Simulation summary

## Ti₂CGe MAX phase (space group P6₃/mmc), uniaxial [0001] strain of -2.25%
PBE results
calculated band gap: 0.00 eV
measured: unstrained Ti2CGe (P63/mmc): band gap 0 eV (a metal, no gap)

## CsPbBr₂I (space group P4/mmm)
PBEsol results
calculated band gap: 1.25 eV

## BaSrTi2O6 (space group Fm-3m)
LDA results
calculated band gap: 1.70 eV
measured: Ba0.5Sr0.5TiO3 (alloy, Pm-3m): optical gap 3.96 eV (film)

## Ba₂ZrSnO₆ (space group Fm3̄m)
GW (G0W0@PBE) results
calculated band gap: 5.93 eV
measured: BaZr0.5Sn0.5O3 (alloy, Pm-3m): band gap 4.2 eV (UV-vis diffuse reflectance at room temperature)

## BaSc₂ZrO₆ (space group P4/mmm)
r2SCAN results
calculated band gap: 1.63 eV

## Ca₂InTaO₆ (space group I4/m), keeping the Sr₂InTaO₆ lattice
LAK results
calculated band gap: 4.45 eV

## NbCo₂ (space group P3̄m1)
PBEsol results
calculated band gap: 0.00 eV
measured: NbCo2 (MgCu2 type, Fd-3m): band gap 0 eV (a metal, no gap)

## HgZnTe₂ (space group R3m), biaxial ε∥ = +2.4%, (112̄0) plane
mBJ results
calculated band gap: 0.53 eV

## CuBiCl₄, nanosheet
HSE06 results
calculated band gap: 2.32 eV

## InGa₄P₅ (space group R3m), 0.5 GPa
SCAN results
calculated band gap: 1.46 eV

## Cu₂NF (space group P4̄m2), 15 GPa
PBEsol results
calculated band gap: 0.00 eV

## BaS (space group P63/mmc), started as NiAs type
GW (G0W0@LDA) results
calculated band gap: 3.81 eV
measured: BaS (rock salt, Fm-3m): band gap 3.78 eV (indirect)

## LaLuTa₂O₈ (space group P2)
r2SCAN results
calculated band gap: 4.49 eV

## Al₃Ga₅N₈ (space group Pmm2)
rev-vdW-DF2 results
calculated band gap: 1.80 eV

## GeBi₂Se₂Te₂, nanosheet
LDA (VWN) results
remark: doubtful: the gap is so narrow that the bands may be crossed or inverted
calculated band gap: 0.05 eV

## InAlBi₂ (space group P4̄m2), biaxial ε∥ = +0.8%, (001) plane
HSE06 results
calculated band gap: 0.00 eV

## AuTe2I (space group Pmma), -2.4% uniaxial strain along [010], other dimensions held
SCAN results
calculated band gap: 0.00 eV

## Sc₂InN₃ (space group C2/m), biaxial ε∥ = +0.8%, (001) plane
LDA results
calculated band gap: 0.79 eV

## monoclinic lithium metavanadate
PBEsol results
calculated band gap: 3.06 eV
measured: band gap 3.1 eV (powder, 295 K, diffuse reflectance)

## Cd₂HfSnO₆ (space group I4/m)
HSE06@PBE results
calculated band gap: 2.45 eV

## InGa2PAs2 (space group P3m1), +2% uniaxial strain along [11-20]
HSE06 results
remark: doubtful: the step to a band edge, which was taken from another method's bands, may not hold here
calculated band gap: 0.32 eV

## BaCaTi₂O₆ (space group Pmm2)
HSEsol results
calculated band gap: 3.54 eV

## LaPt4In (space group F-43m), -0.5% biaxial strain in the (001) plane
PW91 results
calculated band gap: 0.00 eV

## InAl₅P₆ (space group Pmm2), keeping the InAl₅As₆ lattice
HSE06@PBE results
calculated band gap: 2.32 eV